At the DFT (r2SCAN) level, Li2TiGe2B2O10 [C2] shows a cell volume per atom of 11.2 A^3/atom. At the DFT (r2SCAN) level, defect pyrochlore potassium metatantalate shows a cell volume per atom of 14.8 A^3/atom. In the lab, KTaO3 (Pm-3m) shows a volume of 12.69 Å³/atom (298 K, diffraction). According to DFT (r2SCAN), In$_{2}$Zr$_{5}$C$_{3}$ [R$\bar{3}$m, rhombohedral] has a cell volume per atom of 17.3 A^3/atom. According to DFT (r2SCAN), TiZr$_{2}$CaN$_{4}$ [Cmmm, orthorhombic] has a cell volume per atom of 11.8 A^3/atom. At the r2SCAN+rVV10 level, BeYI [P$\bar{3}$m1, trigonal] shows a cell volume per atom of 26.2 A^3/atom. According to r2SCAN+rVV10, LiICl$_{2}$ [R$\bar{3}$m, rhombohedral] has a cell volume per atom of 26.4 A^3/atom. At the hybrid DFT (HSE06) level, BiMgO$_{4}$B [Pnma, orthorhombic] shows a cell volume per atom of 11.4 A^3/atom. According to r2SCAN+rVV10, KMo3Te9 [Cm] has a cell volume per atom of 30.4 A^3/atom. At the DFT (r2SCAN) level, Nb$_{2}$Sn$_{2}$O$_{7}$ pyrochlore shows a cell volume per atom of 13.6 A^3/atom. At the r2SCAN+U+rVV10 level, Rb2MnCl6 [Fm-3m] shows a cell volume per atom of 25.8 A^3/atom. Experiment gives Rb2MnCl6 (Fm-3m) a volume of 26.45 Å³/atom (diffraction). According to DFT (r2SCAN), Ga$_{3}$Zn [Pm$\bar{3}$m, cubic] has a cell volume per atom of 16.9 A^3/atom. According to DFT (r2SCAN), BeCuLi$_{2}$P$_{2}$ [P$\bar{4}$m2, tetragonal] has a cell volume per atom of 13.4 A^3/atom. At the r2SCAN+rVV10 level, Cd$_{5}$Hg$_{6}$Sr$_{3}$Te$_{2}$ [R$\bar{3}$m, rhombohedral] shows a cell volume per atom of 27.2 A^3/atom. At the r2SCAN+rVV10 level, Na2MoO3S [P21/m] shows a cell volume per atom of 17.0 A^3/atom. At the DFT (r2SCAN) level, palladium cobalt oxide [P6$_{3}$/mmc, hexagonal] shows a cell volume per atom of 10.2 A^3/atom. At the r2SCAN+rVV10 level, Zr5Te4 [I4/m] shows a cell volume per atom of 25.1 A^3/atom. In the lab, it shows a volume of 24.74 Å³/atom (293 K, diffraction).